Simulation summary

Task: estimate the HSE06 result for S substituting for Br (site 2 of 5) in CsHf2Br9 [P2/c] (1 in 36).
Answer: a-axis length 10.71 angstrom, cell length b 7.420 angstrom, length of lattice vector c 13.48 angstrom, mean distance between the dopant and the closest atom 2.410 angstrom and relative change in mean atomic volume 2.160 %

Q: What does PBEsol give for an Au-on-Pb substitution in CsPbInCl6 [P312] (on 1 of 6 sublattice sites)?
A: The a-axis length is 7.046 angstrom, the length of lattice vector c is 7.437 angstrom, the average bond length at the dopant site (6 nearest neighbors) is 2.673 angstrom and the relative change in mean atomic volume is -1.966 %.

Task: estimate the r2SCAN result for a Sn-on-In substitution in Hf2Nb2In [I4/mmm] (on 1 of 5 sublattice sites).
Answer: a-axis length 3.450 angstrom, length of lattice vector c 17.01 angstrom, average bond length at the dopant site (14 nearest neighbors) 3.240 angstrom and relative change in mean atomic volume -0.120 %

Task: estimate the r2SCAN result for P substituting for Ge (site 3 of 6) in SnGe5 [P-4m2] (1 in 20).
Answer: a-axis length 4.136 angstrom, length of lattice vector c 17.35 angstrom, average bond length at the dopant site (4 nearest neighbors) 2.442 angstrom and relative change in mean atomic volume -0.127 %

Q: What does PBEsol give for Co2Al [Cmmm]?
A: The a-axis length is 3.977 angstrom, the cell length b is 12.00 angstrom, the length of lattice vector c is 2.771 angstrom, the density is 7.273 g/cm3, the average nearest-neighbor distance ⟨dNN⟩ is 2.418 angstrom and the minimum interatomic distance is 2.416 angstrom.

Q: What does r2SCAN give for benitoite-type BaSi4O9?
A: The a-axis length is 6.512 angstrom and the length of lattice vector c is 9.383 angstrom.

Q: What does r2SCAN give for N substituting for C (next to 1 Si) in SnSi4C3Ge2 [P3m1] (1 in 9)?
A: The a-axis length is 3.483 angstrom, the length of lattice vector c is 14.68 angstrom, the mean distance between the dopant and the closest atom is 1.822 angstrom and the relative change in mean atomic volume is -0.149 %.

Task: estimate the r2SCAN result for a Nb-on-Hf substitution in HfZr2MoN4 [P3m1] (on 1 of 4 sublattice sites).
Answer: a-axis length 3.078 angstrom, length of lattice vector c 11.05 angstrom, average bond length at the dopant site (6 nearest neighbors) 2.254 angstrom and relative change in mean atomic volume -0.567 %

Q: What does r2SCAN give for Ti3MoSi4 [Pmmm]?
A: The a-axis length is 3.512 angstrom, the cell length b is 4.369 angstrom and the length of lattice vector c is 7.505 angstrom.

Q: What does r2SCAN give for MgHfAs2 [R3m]?
A: The a-axis length is 3.844 angstrom, the length of lattice vector c is 19.58 angstrom, the density is 7.010 g/cm3, the average nearest-neighbor distance ⟨dNN⟩ is 2.725 angstrom and the minimum interatomic distance is 2.708 angstrom.

Measurements on Sr3GeO (Pnma) find a = 7.133, b = 10.097, c = 7.145 Å (diffraction, on the paper's own axes).
Q: What does r2SCAN give for Sr3GeO [Pnma]?
A: The a-axis length is 7.156 angstrom, the cell length b is 10.11 angstrom and the length of lattice vector c is 7.131 angstrom.

Experiment gives WP2 (C2/m) a = 8.49, b = 3.162, c = 7.456 Å (alpha, monoclinic OsGe2-type, single crystal, single-crystal X-ray diffraction, on the paper's own axes).
Q: What does r2SCAN give for WP2 [C2/m]?
A: The a-axis length is 8.482 angstrom, the cell length b is 3.190 angstrom and the length of lattice vector c is 7.475 angstrom.

Q: What does r2SCAN give for RbAgHgSe2 [C2/m]?
A: The a-axis length is 14.06 angstrom, the cell length b is 4.424 angstrom and the length of lattice vector c is 10.06 angstrom.

When ZrB12 (Fm-3m) is measured, a = 7.408 Å and the density is 3.63 g/cm³ (D2f (UB12 type), X-ray density).
Task: estimate the r2SCAN result for ZrB12 [Fm-3m].
Answer: a-axis length 7.392 angstrom, density 3.634 g/cm3, average nearest-neighbor distance ⟨dNN⟩ 1.762 angstrom and minimum interatomic distance 1.681 angstrom

Q: What does r2SCAN give for K2PbZrSe4 [P2/m]?
A: The a-axis length is 7.463 angstrom, the cell length b is 4.139 angstrom and the length of lattice vector c is 7.873 angstrom.

Q: What does r2SCAN give for Pb substituting for Ge in Sn4GeSe5 [I4] (1 in 4)?
A: The a-axis length is 9.463 angstrom, the length of lattice vector c is 6.056 angstrom, the average bond length at the dopant site (5 nearest neighbors) is 3.019 angstrom and the relative change in mean atomic volume is 1.180 %.